Computed values

## orthorhombic lithium magnesium nitride, neutral missing Mg atom, periodic cell with 24 atoms
DFT (PBEsol) results
computed widest gap near the Fermi level: 2.192 eV
computed gap between filled and empty levels: 0.000 eV
measured: undoped LiMgN (alloy, Fm-3m): band gap 3.3 eV

## α-ThSi2-type lanthanum disilicide(100) surface, film 6.4 angstroms in thickness
PET-OMAD-S (machine-learned potential) results
surface energy: 0.80 J/m2

## La2LuScO6 (Pm, no. 6), neutral missing O atom (site 1 of 6), 30-atom cell, chemical potentials of the pure elements
r2SCAN+D3(BJ)-ATM results
formation energy: 6.69 eV

## tin monoxide (Pmn2_1, no. 31)
hybrid DFT (HSE06) results
computed band gap: 2.08 eV
measured: SnO (P4/nmm): band gap 0.7 eV (indirect, approximate)

## CoCu (R-3m, no. 166)
EAM (force field) results
elastic constant C44: 51.49 GPa
Poisson's ratio (Hill average): 0.310
longitudinal speed of sound in a polycrystal: 4.994 km/s
transverse speed of sound in a polycrystal: 2.620 km/s
elastic Debye temperature: 387.2 K

## Ba2RuNbO6 (P4/mmm)
hybrid DFT (HSE06) results
largest spin moment on one atom: 0.817 μB

## Ni3Fe (I4/mmm), (100) surface, 3.5 Å film
DFT (PBE) results
magnetic moment: 1.27 μB/atom

## FeSb2 (Pnnm)
PET-OMat-S (machine-learned potential) results
volume: 20.4 Å³/atom
measured: volume 20.32 Å³/atom (diffraction)

## layered hexagonal aluminum nitride(11-20) surface (P6_3/mmc, no. 194), film 6.6 angstroms in thickness
HSE06@PBE results
electron affinity: 2.50 eV
measured: AlN (wurtzite, P63mc): electron affinity 1.9 eV (298 K)

## Li9Bi2Sb (Immm, no. 71)
DFT (PBEsol) results
remark: doubtful
mean electronic relative permittivity: 11.61
long-wavelength refractive index (mean over directions): 3.407

## tin diselenide, Ga dopant on a Sn site in a sheet, 1/12 substitution
rev-vdW-DF2 results
substitution energy: 0.63 eV

## Ta2O5 (Cmmm), W substituting for Ta, 25% W
HSE03 results
remark: doubtful
net spin moment of the cell: 0.333 μB
largest spin moment on one atom: 0.213 μB

## Pd4TeSe3S4 (P1)
DFT (PBEsol) results
energy of mixing from PdSeS and PdTeS in the Pca21 structure: 6.126 meV/atom

## LaAuAl3 (I4mm, no. 107)
DFT (PBE) results
volume: 21.1 Å³/atom

## Ga5AlP3As3 (P1, no. 1), Si dopant on an As site (next to 4 Ga), 1/9 substitution
DFT (PBEsol) results
computed widest gap near the Fermi level: 0.880 eV
computed gap between filled and empty levels: 0.000 eV

## Ni2PAsS2 (P2_1, no. 4)
PET-OMat-S (machine-learned potential) results
bulk modulus: 106 GPa

## BiSbSe2Te (R3m), sheet, 2 layers
rVV10 results
cleavage energy: 0.44 J/m2

## rutile (titanium dioxide), (100) surface plane, film 9.2 angstroms in thickness
DFT (r2SCAN) results
surface energy: 0.96 J/m2
measured: TiO2 (rutile, P42/mnm): mean surface energy 2.2 J/m² (calorimetry)

## InGaSe2 (P63mc), Hg substituting for Ga, under -1.5% of biaxial strain in the (0001) plane, 1 in 8
DFT (LDA) results
remark: doubtful: it includes the strain energy of another functional's geometry
substitution energy: 0.99 eV

## LuScTa2O8 (P2), W substituting for Ta (site 1 of 2), 1 in 4
DFT (PBE) results
remark: doubtful: it includes the strain energy of another functional's geometry
substitution energy: 3.71 eV

## ZrSiC2(11-20) surface (P6_3mc, no. 186), film 8.3 angstroms in thickness
hybrid DFT (HSE06) results
computed smallest direct gap: 1.767 eV

## Ge2CSi7 (P1, no. 1), Al dopant on a Ge site (site 2 of 2), 1/8 substitution
DFT (r2SCAN) results
computed gap between filled and empty levels: 0.000 eV

## TaWS4 (P-6m2, no. 187), Cl dopant on a S site (next to 3 Ta), 1/16 substitution
PET-OMat-S (machine-learned potential) results
remark: doubtful: it includes the strain energy of another functional's geometry
substitution energy: -0.74 eV

## TiPBr (P3m1, no. 156), C dopant on a P site, 1/9 substitution
r2SCAN+D3(BJ) results
substitution energy: 2.48 eV

## SnHfGe2O8 (P2, no. 3)
r2SCAN+rVV10 results
remark: doubtful: it includes the strain energy of another functional's geometry
formation energy: -2.38 eV/atom

## W2MoSi6(001) surface (Immm, no. 71), film 19.4 angstroms in thickness
SevenNet-0 (machine-learned potential) results
surface energy: 1.91 J/m2

## wurtzite mercury sulfide(11-20) surface, film 10.4 angstroms in thickness
DFT (PBEsol) results
remark: doubtful: the cells may differ in a second way, such as a distortion that only some of them made, so their differences needn't come from the stated change
surface energy: 0.20 J/m2

## L12 Fe3Pt(111) surface, film 6.5 angstroms in thickness
DFT (PBE) results
mean distance to the nearest neighbour: 2.619 Å
distance between the film's outermost nuclei: 4.344 Å
shortest distance between two atoms: 2.603 Å

## Sc3In2N5(010) surface (Immm, no. 71), film 6.9 angstroms in thickness
DFT (PBE) results
mean distance to the nearest neighbour: 2.245 Å
distance between the film's outermost nuclei: 4.674 Å
shortest distance between two atoms: 2.190 Å

## Pt2HgSe3 (P-3m1, no. 164), neutral missing Hg atom, 36-atom cell, chemical potentials of the pure elements
DFT (r2SCAN) results
remark: doubtful: it includes the strain energy of another functional's geometry
formation energy: 0.66 eV

## BaAl4(100) surface (I4/mmm, no. 139), film 13.6 angstroms in thickness
WC results
remark: doubtful: it includes the strain energy of another functional's geometry
surface energy: 0.93 J/m2

## Fe3Ni2 (C2/m, no. 12)
MACE-MPA-0 (machine-learned potential) results
shear modulus (Hill average): 46.27 GPa
Young's modulus (Hill average): 128.0 GPa
measured: Fe0.60Ni0.40 (alloy, Fm-3m): shear modulus 72 GPa (paramagnetic-state modulus)